DFT results

PET-OMAD-S (machine-learned potential) gives NaTl-type LiZn (Fd-3m) a G_VRH of 27.67 GPa, an E_VRH of 69.45 GPa, an elastic tensor component C11 of 63.04 GPa, an elastic tensor component C12 of 39.35 GPa, an elastic tensor component C44 of 48.25 GPa and a Hill-averaged Poisson ratio of 0.255.
r2SCAN gives hexagonal MoP (#187) an electronic DOS in a window of about ±0.2 eV centered on the Fermi energy of 0.381 states/eV per atom and a mean Fermi speed of 6.264 10⁵ m/s.
PBEsol predicts that cubic AlCuWTi (#216) (remark: without LO-TO splitting) has a highest Γ-point phonon frequency of 297 cm-1.
PBE gives D022 Ga3Nb (under biaxial strain of -1.5% in the (001) plane) a volume per atom of 15.8 Å³/atom. Experimentally, unstrained Ga3Nb (I4/mmm) has a volume of 15.69 Å³/atom (diffraction).